Rh2B [Pnnm] was studied in optB88-vdW, where its formation energy equals -0.24 eV atom⁻¹.
BeMgCd2Te4 [P-42m] was studied in r²SCAN, where its volume per atom equals 31.3 A^3/atom.
CaAl4O7 [C2/c] was studied in GGA-PBEsol, where its static relative permittivity equals 15.1. As measured, CaAl4O7 (C2/c) has a static permittivity of 8.45 (powder, microwave dielectric measurement).
Within N12, A15 Ti3Pd is found to have a density of states within about 0.2 eV of the Fermi energy of 1.383 states/eV per atom.
Zr2Pt2SnSi [R3m] (at the lattice parameters of Zr2Pt2GeSi) was studied in HSEsol, where its computed lowest direct bandgap equals 1.896 eV.
Ta2W4Mo [R-3m] (+0.8% uniaxial strain along [0001]) was studied in r²SCAN (remark: without LO-TO splitting), where its highest-frequency Γ mode without LO–TO splitting equals 240 cm⁻¹.
Within rVV10, SrCaI3Br [C2/m] (remark: doubtful) is found to have an electron effective mass m* of 0.68 m_0.
HfZrSe3Te [P3m1] ((0001) plane strained biaxially by -1%) was studied in r2SCAN+rVV10 (remark: without LO-TO splitting), where its highest-frequency Γ mode without LO–TO splitting equals 261 cm⁻¹.